DFT (PBE) gives CoB (cobalt monoboride) (space group Pnma) (+2.4% uniaxial strain along [010]) an average volume per atom of 7.8 Å3/atom. Measurements on unstrained CoB (Pnma) find a volume of 7.86 Å³/atom (diffraction). rev-vdW-DF2 predicts that 4H-carborundum (space group P63mc) (started as P63mc (form 1)) has an average volume per atom of 10.4 Å3/atom. In experiments on SiC (R3m), the volume is 10.35 Å³/atom (diffraction). DFT (PBE) gives TaNbVN3 (space group P3m1) (+2.4% biaxial strain in the (0001) plane) an average volume per atom of 10.7 Å3/atom. PET-MAD-S 1.6 (machine-learned potential) predicts that TaPtGe (space group P4/nmm) (at 6 GPa) has an average volume per atom of 16.3 Å3/atom. WC predicts that AlGaB2As4 (space group P-42m) has an average volume per atom of 18.0 Å3/atom. PET-OMAD-S (machine-learned potential) predicts that HfTi3Si3Ge (space group Pm) (+1% uniaxial strain along [001]) has an average volume per atom of 15.4 Å3/atom. DFT (PBE) gives Ba2TmCoTe5 (space group Cmc21) an average volume per atom of 35.5 Å3/atom. SevenNet-l3i5 (machine-learned potential) gives ordered Zr0.5Ti0.5O2 (space group P21/m) an average volume per atom of 12.0 Å3/atom. PET-OMat-S (machine-learned potential) gives CdHg3Te4 (space group P-4m2) an average volume per atom of 36.9 Å3/atom. PBE+D3 predicts that SiGe (space group R-3m) has an average volume per atom of 21.9 Å3/atom. TPSS gives CO2 (space group Fd-3m) an average volume per atom of 10.7 Å3/atom. In experiments on CO2 (Pa-3), the volume is 14.82 Å³/atom (150 K, diffraction). DFT (r2SCAN) predicts that HfZr2TiO8 (space group Cmm2) (-4.5% biaxial strain in the (001) plane) has an average volume per atom of 11.4 Å3/atom. DFT (PBEsol) predicts that GaAl5P3As3 (space group P3m1) (+2% biaxial strain in the (0001) plane) has an average volume per atom of 22.2 Å3/atom. vdW-DF-C09 predicts that Ti3NiSi8 (space group Pm-3m) has an average volume per atom of 16.5 Å3/atom. SevenNet-l3i5 (machine-learned potential) gives TaNbAsP (space group Cm) (-1.2% uniaxial strain along [010]) an average volume per atom of 16.9 Å3/atom. PBE+D3(BJ) gives Li2SrSnS4 (space group I-42m) (-1.2% uniaxial strain along [100]) an average volume per atom of 21.8 Å3/atom. Experiment gives unstrained Li2SrSnS4 (I-42m) a volume of 21.94 Å³/atom (296 K, diffraction). DFT (PBE) gives LuScMn2O6 (space group P-3m1) an average volume per atom of 11.9 Å3/atom. SevenNet-l3i5 (machine-learned potential) predicts that MnPt2CoB2 (space group Cm) (+3.6% biaxial strain in the (001) plane) has an average volume per atom of 11.5 Å3/atom. DFT (PBEsol) predicts that MgZnSnSe4 (space group I-4) has an average volume per atom of 26.5 Å3/atom. DFT (PBE) predicts that CsPbBr3 (space group I4/mcm) has an average volume per atom of 42.1 Å3/atom. As measured, CsPbBr3 (Pnma) has a volume of 39.83 Å³/atom (diffraction). DFT (PBEsol) gives FeCoPt (space group C2/m) (+2% biaxial strain in the (100) plane) an average volume per atom of 12.9 Å3/atom. PET-MAD-S 1.6 (machine-learned potential) predicts that AgLiSb2F12 (space group R-3m) (at 2.5 GPa) has an average volume per atom of 16.1 Å3/atom. vdW-DF2 gives Ag5NiSn2 (space group Pmm2) (at 6 GPa) an average volume per atom of 19.4 Å3/atom. DFT (LDA) gives HfSnSi4Ge6 (space group C222) an average volume per atom of 23.1 Å3/atom. DFT (PBE) gives ordered Hf0.5Zr0.5O2 (space group P-4m2) (+1% biaxial strain in the (001) plane) an average volume per atom of 11.5 Å3/atom. DFT (PBEsol) predicts that Co3Ni3Cu2 (space group Pmm2) (-1% biaxial strain in the (100) plane) has an average volume per atom of 10.5 Å3/atom. PET-OMat-S (machine-learned potential) predicts that Al3GaP4 (space group P-43m) (-0.75% uniaxial strain along [001]) has an average volume per atom of 20.8 Å3/atom. DFT (PBEsol) predicts that Fe3NiN (space group Pm-3m) has an average volume per atom of 10.2 Å3/atom. DFT (PBE) gives CdMn2ZnSe4 (space group Pm) (+1.5% biaxial strain in the (100) plane) an average volume per atom of 26.1 Å3/atom. SevenNet-0 (machine-learned potential) predicts that WMoCo6 (space group P-6m2) has an average volume per atom of 11.6 Å3/atom. PET-OMAD-S (machine-learned potential) predicts that MoRuN2 (space group P3m1) (at 5 GPa) has an average volume per atom of 9.7 Å3/atom. DFT (PBE) gives Pd2NiGa (space group Pmm2) an average volume per atom of 14.1 Å3/atom.